La12Cu5Si3BSe12S16 in P1, no. 1; rev-vdW-DF2; energy of formation: -1.56 eV per atom
PbTi13N13 (lead titanium nitride) in P4/nmm, no. 129; r²SCAN; energy of formation: -1.82 eV per atom
BiIrO3 in P3m1, no spin; r2SCAN+rVV10; energy of formation: -0.99 eV per atom
DyCuGe3 in Cmmm; r²SCAN; energy of formation: -0.40 eV per atom
DyVO4 in I41/amd; r²SCAN; energy of formation: -3.32 eV per atom
Fe2PdSe3 in Cmme; r2SCAN+rVV10; energy of formation: -0.32 eV per atom
Mn2IrPd3Zn3 intermetallic in P-1, no. 2; r²SCAN; energy of formation: -0.50 eV per atom
SO2 in Aea2, no. 41; r2SCAN+rVV10; energy of formation: -1.07 eV per atom
CaPdZn in Pnma; r²SCAN; energy of formation: -0.64 eV per atom
Ca2Ga(CN2)2N in Cm, no. 8; r²SCAN; energy of formation: -0.89 eV per atom
Hf2CO2 in P63/mmc, no. 194; r2SCAN+rVV10; energy of formation: -2.46 eV per atom
RbNiO2 (rubidium nickel oxide) in P-1, no. 2; r²SCAN; energy of formation: -1.29 eV per atom
Hf2Fe3Co in P63/mmc; revTPSS; energy of formation: -0.33 eV per atom
Mg3B2N4 in P42/n, no. 86; r²SCAN; energy of formation: -1.02 eV per atom
Nb4P3N in P63/mmc, no. 194; r2SCAN+rVV10; energy of formation: -1.08 eV per atom
FeAu4 in C2/m; r²SCAN; energy of formation: 0.07 eV per atom
LaBiFe2O6 in Pmn21; r²SCAN; energy of formation: -2.12 eV per atom
CrVO3 in R-3; r2SCAN+U; energy of formation: -2.44 eV per atom
LiMnO2 in I41/a; r2SCAN+U; energy of formation: -2.16 eV per atom [measured: LiMnO2 (Pmmn): formation enthalpy -839.4 kJ/mol (powder, 300 K)]
Ti6Cr6SnGe5 (titanium chromium tin germanide) in P21/m, no. 11; r²SCAN; energy of formation: -0.37 eV per atom
Mo4Co4Si7 (molybdenum cobalt silicide) in I4/mmm, no. 139, no spin; r²SCAN; energy of formation: -0.43 eV per atom
Hf2MnIr intermetallic in Fm-3m, no. 225; r²SCAN; energy of formation: -0.61 eV per atom
Nb2V5Cu3 intermetallic in Pmma, no. 51; r²SCAN; energy of formation: 0.00 eV per atom
Co2IrO6 (cobalt iridium oxide) in P-31m, no. 162; r2SCAN+rVV10; energy of formation: -0.94 eV per atom
ZrTiO4 (zirconium titanium oxide) in C2/m, no. 12; r²SCAN; energy of formation: -3.46 eV per atom [measured: ZrTiO4 (Pbcn): formation enthalpy -2024.1 kJ/mol (298 K)]
Ti3NbAs2 in Pmc21; r²SCAN; energy of formation: -0.89 eV per atom
Sr2Sc2Te5 (strontium scandium telluride) in Immm, no. 71; r²SCAN; energy of formation: -1.66 eV per atom
Co3Ni4Pt intermetallic in P-6m2, no. 187; r²SCAN; energy of formation: -0.01 eV per atom
Ag2HgSiS4 in I-4, no. 82; r2SCAN+rVV10; energy of formation: -0.41 eV per atom
Ca5Sb3 in P63/mcm; r2SCAN+rVV10; energy of formation: -1.19 eV per atom
Bi2CoO5 (bismuth cobalt oxide) in Cmc21, no. 36; r2SCAN+U+rVV10; energy of formation: -1.17 eV per atom
Ti4C (titanium carbide) in R-3m, no. 166, no spin; r²SCAN; energy of formation: -0.42 eV per atom